Computed values

SrCaLa2Ag2Se6 (Pm) | GGA-PBEsol | directionally averaged hole effective mass (harmonic mean) 0.596 m0
ZrGe5N8 (I-4) | GGA-PBEsol | V/N 12.0 Å³ per atom
chalcopyrite ZnGeAs2 (I-42d), at 0.5 GPa | vdW-DF2 | V/N 25.6 Å³ per atom; vs experiment: ZnGeAs2 (I-42d) at ambient pressure: volume = 22.40 Å³/atom (diffraction)
Fe4Pt3Ni (Pmmm) | GGA-PBEsol (remark: without LO-TO splitting) | maximum zone-center phonon frequency (no LO-TO splitting) 256 cm^-1
LaCu3Sb2 (P-3m1) | r2SCAN meta-GGA | density 7.810 g/cc | mean nearest-neighbour (NN) spacing 2.732 angstrom | cell parameter a 4.363 angstrom | length of lattice vector c 7.390 angstrom | average Sb-site bond length (10 nearest neighbors) 2.932 angstrom
CdH12TeO9 (R3) | r2SCAN meta-GGA (remark: doubtful) | average electron effective mass 1.43 m0
strontium aluminum tantalate (Sr2AlTaO6) (P4/mmm), started as P4/mmm (form 2) | RS-DDH | calculated energy band gap 2.97 eV
CsK2TlCl4 (P2/m) | r2SCAN meta-GGA | V/N 34.4 Å³ per atom
InBiSe2 (P4/mmm) | HSE06 hybrid DFT | calculated energy band gap 0.00 eV
BeTiIrGa (F-43m) | r2SCAN meta-GGA | V/N 13.3 Å³ per atom
NaBe4As3 (P4/mmm) | r2SCAN+SOC | average electron effective mass 0.41 m0
MgHg3STe3 (R3m) | GGA-PBEsol | enthalpy of formation -0.28 eV per atom
La2PdPtGe2N2 (P-4m2), -0.8% uniaxial strain along [110] | GGA-PBEsol | V/N 17.1 Å³ per atom
ZnMg4S2Se3 (I-4m2) | GGA-PBEsol | average electron effective mass 0.20 m0
La6Co2Ni (P-31m) | SevenNet-0 (machine-learned potential) (remark: doubtful: it relaxed to a cell whose proportions differ from the given one's by over 8%) | enthalpy of formation -0.11 eV per atom
gallium chloride (GaCl3) (P-1) | HSE06+D3 | strong-absorption edge at α = 10 × 10⁴ cm⁻¹ 6.416 eV | R at 589 nm 6.033 % | index of refraction at 589 nm 1.651 | absorption index k at 589 nm 0.000 | index of refraction at 193 nm 2.100 | absorption index k at 193 nm 0.151
PbB2SnO6 (R-3) | LAK | V/N 12.3 Å³ per atom
TaNi2B4 (Immm), at 4.5 GPa | r2SCAN+rVV10 | average DOS within approximately ±0.2 eV of the Fermi level 0.364 states/eV per atom
WNi3AlGa (P4mm) | GGA-PBEsol | V/N 12.1 Å³ per atom
TlCuTiS3 (P21/m) | r2SCAN meta-GGA | calculated energy band gap 0.39 eV
Pd2AlPb3 (Fmm2), on the lattice of Pd2InPb3 | GGA-PBEsol | θD^el 171.7 K
Ta2CrMn (Fm-3m) | HSE06 hybrid DFT | enthalpy of formation 0.43 eV per atom
Ti5WRu4 (P4/mmm) | r2SCAN meta-GGA | V/N 14.7 Å³ per atom
Na3ScCl6 (R3) | HSE06 hybrid DFT | V/N 25.2 Å³ per atom